Calculated properties

1. MgLa2SiO6 in I4/m, -1.2% biaxial strain in the (001) plane: mBEEF E(ε) − E(0) 3.718 meV atom⁻¹, average of the two in-plane principal stresses (tension taken as positive) -4.234 GPa
2. tetragonal CuNa2LiO2 in I4/mmm: DFT-PBEsol cell volume per atom 13.9 Å³/atom
3. rhombohedral CsHS in R3m: optPBE-vdW cell volume per atom 30.9 Å³/atom
4. tetragonal InMn2CuS4 in I-42m: DFT-PBEsol ΔHf -0.54 eV/atom
5. ScNb4Cu in P4/mmm: DFT-PBEsol average DOS within approximately ±0.2 eV of the Fermi level 1.028 states/eV per atom, Drude plasma energy ħω_p averaged over directions 5.146 eV, basal-plane Drude plasma energy ħω_p 5.842 eV, bare c-axis plasma frequency ωp,c 3.346 eV, (ρλ)_avg over directions 8.690 10⁻¹⁶ Ω m², ρλ figure of merit for basal-plane transport 6.810 10⁻¹⁶ Ω m²
6. trigonal HfScMg in P3m1: DFT-HSE06 B0 63 GPa
7. monoclinic SnPb2STeSe in C2: HSE12 (remark: doubtful: the cell and its end members may not have kept one structure) excess enthalpy over a mechanical mixture of Imm2 Pb2SnSSe2 and Imm2 Pb2SnSTe2 13.10 meV atom⁻¹
8. trigonal Ca2BaS3 in P-3m1, lattice parameters set to BaSr2S3 values: GLLB-SC calculated VBM–CBM gap 4.69 eV
9. Ti3GaB in Pm-3m: DFT-PBEsol cell volume per atom 14.9 Å³/atom
10. rhombohedral Zn3BeS4 in R3m, uniaxial strain ε = +2.4% along [1-100]: DFT-r2SCAN E(ε) − E(0) 3.346 meV atom⁻¹, σ (uniaxial, tension positive) 2.445 GPa
11. wurtzite BP, uniaxially strained by +1.6% along [11-20], zero transverse strain: DFT-HSE06 calculated VBM–CBM gap 1.72 eV; vs expt.: unstrained BP (F-43m): band gap 2.0 eV (300 K)
12. Ga4PAsSb2 in Pmm2: DFT-PBEsol G_Hill 37.04 GPa, VRH Young's modulus 92.72 GPa, Poisson's ratio from the Hill-averaged bulk and shear moduli 0.252, Vickers hardness HV from an empirical formula 5.593 GPa, longitudinal acoustic velocity (polycrystalline average) 4.606 km/s
13. tetragonal CuGeP2 in I-42d, under biaxial strain of +2% in the (001) plane, other dimensions fixed: DFT-PBEsol min. optical phonon freq. at Γ (imag. as negative) 101.6 cm^-1
14. trigonal AlGa5P4As2 in P3m1: DFT (LDA) average electron effective mass 0.22 m_e
15. tetragonal Tl2NaRbSi2 in P4mm: BEEF-vdW ΔHf 0.28 eV/atom
16. cubic Ga2PdLi in Fm-3m: AM05 ΔHf -0.54 eV/atom
17. ZrNbSi2As2 in P4mm, on the lattice of TiNbSi2As2: DFT-PBEsol electron-phonon resistivity at 300 K 18.2 μΩ-cm
18. trigonal AlGa2P2As in P-3m1: DFT-PBEsol B0 95 GPa
19. tetragonal NiRuHf2 in P4/mmm, lattice parameters set to Hf2RuRh values: DFT-HSE06 calculated VBM–CBM gap 0.00 eV
20. MgSe in R3m, +3% uniaxial strain along [1-100]: DFT-PBEsol min. optical phonon freq. at Γ (imag. as negative) 46.81 cm^-1, average ε∞ 4.773, n∞ (orientational average) 2.185; vs expt.: unstrained MgSe (phase not stated): refractive index 2.44 (at 589 nm); unstrained MgSe (rock-salt, Fm-3m): electronic permittivity 5.95
21. InGa3P3As in R3m: DFT-HSE06 calculated lowest direct bandgap 1.603 eV
22. ScPt6Al in P4/mmm: DFT-PBEsol electron-phonon resistivity at 300 K 20.0 μΩ-cm
23. rhombohedral Zn3CaSeTe3 in R3m, under biaxial strain of +1.6% in the (0001) plane, other dimensions fixed: DFT-HSE06 calculated VBM–CBM gap 2.12 eV
24. orthorhombic SnCdPAs in I212121: DFT-HSE06 ΔHf -0.18 eV/atom
25. monoclinic Ni4TeS3 in Pm: rVV10 cell volume per atom 18.0 Å³/atom
26. V2SSe2Te in P3m1: HSE06+D3(BJ) calculated VBM–CBM gap 0.00 eV
27. hexagonal GaBNAs in P-6m2, under biaxial strain of +1% in the (0001) plane, other dimensions fixed: DFT (LDA) (remark: doubtful: the gap is so narrow that the bands may be crossed or inverted) calculated VBM–CBM gap 0.10 eV
28. rhombohedral LaKS2 in R-3m: DD-RSH-CAM+SOC calculated VBM–CBM gap 4.17 eV; vs expt.: LaKS2 (R-3m): band gap 3.82 eV (doped, band edge in photoluminescence excitation)
29. trigonal Mo3S5Te in P3m1: DFT-HSE06 calculated VBM–CBM gap 0.00 eV
30. tetragonal Pt3PdHf2 in P4mm: MS-B86bl (remark: doubtful: it includes the strain energy of another functional's geometry) ΔHf -1.01 eV/atom
31. monoclinic HfK2Br6 in C2/m, lattice parameters set to Tl2HfBr6 values: DFT-HSE06 calculated lowest direct bandgap 4.425 eV
32. tetragonal Ga3Co2Mn in P4/mmm: r2SCAN+rVV10 ΔHf -0.21 eV/atom